First-principles data

hybrid DFT (HSE06) gives Hg substituting for In in InS (Pnnm) (1 in 16) a computed widest gap near the Fermi level of 1.677 eV and a computed gap between filled and empty levels of 0.000 eV. Measurements on undoped InS (Pnnm) find a band gap of 1.9 eV (single crystal, 300 K, optical measurements).
DFT-PBEsol predicts that La substituting for Y in Y2CoS2Te2O14 (P-1) (1 in 4) (remark: doubtful) has a computed widest gap near the Fermi level of 1.200 eV.
r2SCAN+rVV10 predicts that Lu substituting for Sc in ScIn2AlO6 (C2/m) (1 in 4) has a computed widest gap near the Fermi level of 2.073 eV and a computed gap between filled and empty levels of 2.073 eV.
DD-RSH-CAM gives Re at the Ge position (site 2 of 2) in alpha-Ge₃N₄ (1/12 substitution) a computed widest gap near the Fermi level of 2.451 eV, a computed gap between filled and empty levels of 2.451 eV, a net spin moment of the cell of 1 μB and a largest spin moment on one atom of 0.844 μB.
DFT (r2SCAN) predicts that Cl at the O position in Cs₂TeO₂F₄ (No. 12) (1/8 substitution) has a computed widest gap near the Fermi level of 2.077 eV and a computed gap between filled and empty levels of 0.842 eV.
LC-ωPBE gives Be at the Mg position in MgZnSi₂P₄ (No. 82) (1/5 substitution) a computed widest gap near the Fermi level of 6.394 eV and a computed gap between filled and empty levels of 6.394 eV.
hybrid DFT (HSE06) predicts that Ba₂MnAs₂O₈ (No. 2) has a computed widest gap near the Fermi level of 3.626 eV, a computed gap between filled and empty levels of 3.626 eV and a largest spin moment on one atom of 4.357 μB.
hybrid DFT (HSE06) predicts that sodium indium gallium iodide (NaIn₂GaI₄) (No. 10) has a computed widest gap near the Fermi level of 1.866 eV and a computed gap between filled and empty levels of 1.866 eV.
hybrid DFT (HSE06) gives Cu substituting for Hg in CsLiHgSe2 (Cmme) (1 in 6) a computed widest gap near the Fermi level of 2.364 eV, a computed gap between filled and empty levels of 0.592 eV, a net spin moment of the cell of 1 μB and a largest spin moment on one atom of 0.246 μB.
MGGAC gives S at the Cl position in Sr₂CuO₂Cl (No. 166) (1/4 substitution) a computed widest gap near the Fermi level of 3.037 eV and a computed gap between filled and empty levels of 0.000 eV.
AM05 gives neutral antisite Se on the Cd sublattice (site 4 of 5) in Mg₂Cd₅Se₂Te₅ (No. 8) (42-atom host supercell) a computed widest gap near the Fermi level of 0.550 eV and a computed gap between filled and empty levels of 0.550 eV.
GW (G0W0@r2SCAN) gives Co at the Ge position in Y₂GeO₅ (No. 15) (1/4 substitution) (remark: doubtful) a computed widest gap near the Fermi level of 3.654 eV.
hybrid DFT (HSE06) gives Ir substituting for V in GdVO4 (I41/amd) (1 in 6) (remark: doubtful) a computed widest gap near the Fermi level of 2.026 eV.
hybrid DFT (HSE06) predicts that magnesium zinc tin oxide (Mg₃ZnSn₂O₈) (No. 44) has a computed widest gap near the Fermi level of 4.192 eV and a computed gap between filled and empty levels of 4.192 eV.
DD-RSH-CAM gives a neutral F vacancy (site 2 of 2) in post-perovskite NaZnF₃ (30-atom host supercell) a computed widest gap near the Fermi level of 5.988 eV, a computed gap between filled and empty levels of 3.573 eV, a net spin moment of the cell of 1 μB and a largest spin moment on one atom of 0.146 μB.
GAM predicts that Sb at the Se position in CuIn₅S₄Se₄ (No. 111) (1/8 substitution) has a computed widest gap near the Fermi level of 0.515 eV and a computed gap between filled and empty levels of 0.000 eV. When CuIn5S4Se4 (phase not stated) is measured, the band gap is 1.3 eV (film, spray-pyrolysed).
hybrid DFT (HSE06) gives beta-CuCNS (No. 186) a computed widest gap near the Fermi level of 3.495 eV and a computed gap between filled and empty levels of 3.495 eV. In the lab, CuCNS (P63mc) shows a band gap of 3.6 eV.
SOGGA gives magnesium ruthenium hydride (Mg₂RuH₄) (No. 63) a computed widest gap near the Fermi level of 0.816 eV and a computed gap between filled and empty levels of 0.816 eV.
r2SCAN0+SOC predicts that Zn₆S₂Se₃Te (No. 115) has a computed widest gap near the Fermi level of 2.778 eV and a computed gap between filled and empty levels of 2.778 eV.
v2-sregTM gives Zn₂Sn₂P₃As (No. 5) a computed widest gap near the Fermi level of 0.887 eV and a computed gap between filled and empty levels of 0.887 eV.
M06-HF gives a neutral Hf vacancy (site 2 of 2) in Hf2SnS4Se2 (Cm) (27-atom cell) a computed widest gap near the Fermi level of 5.880 eV and a computed gap between filled and empty levels of 5.880 eV.
PBEsol+D3 predicts that a neutral Si vacancy (site 1 of 2) in SnGeSi₂O₈ (No. 3) (24-atom host supercell) has a computed widest gap near the Fermi level of 2.546 eV and a computed gap between filled and empty levels of 0.177 eV.
hybrid DFT (HSE06) predicts that SnGe3Se8 (C2) has a computed widest gap near the Fermi level of 2.544 eV and a computed gap between filled and empty levels of 2.544 eV.
hybrid DFT (HSE06) gives In at the Ti position in magnesium zirconium titanium oxide (Mg₂ZrTiO₆) (No. 99) (1/4 substitution) a computed widest gap near the Fermi level of 3.629 eV, a computed gap between filled and empty levels of 1.391 eV, a net spin moment of the cell of 1 μB and a largest spin moment on one atom of 0.746 μB.